| Crystal | Symmetry | Case | Theory | Remark | Result | measured |
|---|---|---|---|---|---|---|
| Mn2SeSO8 | Amm2 | - | DFT-r2SCAN | - | me* 0.54 m_e | - |
| lanthanum gallate | - | thin (100)-oriented layer, ~8 Å thick | SCAN | - | VBM depth below vacuum 6.28 eV | - |
| B2SbAs | P-4m2 | - | DFT-HSE06 | doubtful: it includes the strain energy of another functional's geometry | mixing enthalpy with respect to F-43m BSb and F-43m BAs 70.70 meV per atom | - |
| CsGaS2-mC16 | C2/c | - | DFT-PBE | - | V/N 33.1 A^3/atom | volume = 30.83 Å³/atom (diffraction) |
| PbBr2 | P3m1 | neutral Br vacancy (site 2 of 6), 36-atom cell, Br-rich | rVV10 | - | ΔEf 3.02 eV | - |
| PtNiSi2 (100) surface | Pmn21 | 3.5 Å slab | DFT-PBE | - | workfunction 4.54 eV | - |
| AlSb | P3m1 | Ti substituting for Al, 1 in 18 | DFT (LDA) | doubtful: it includes the strain energy of another functional's geometry | substitution energy E_sub 1.39 eV | - |
| Cd4Hg4SSeTe6 | Pmm2 | - | MACE-MPA-0+D3(BJ) (machine-learned potential) | - | E_form -0.26 eV/atom | - |